DFT results

Task: estimate the HSE06 result for Rb2Ag2SeTe (P-6m2, hexagonal).
Answer: calculated bandgap 0.75 eV

When unstrained BeGeN2 (Pmc21) is measured, the band gap is 4.9 eV (powder, diffuse reflectance).
Task: estimate the LDA result for chalcopyrite BeGeN2 (+1.6% biaxial strain in the (001) plane).
Answer: calculated bandgap 2.99 eV

Q: What does DD-r2SCANH+SOC give for the cadmium zinc selenide Cd2Zn3Se5 (R3m, rhombohedral) (on the lattice of Mg2Zn3Se5)?
A: The calculated bandgap is 2.13 eV.

Q: What does HSE06 give for In2PSb (Pmn21, orthorhombic)?
A: The calculated bandgap is 0.18 eV.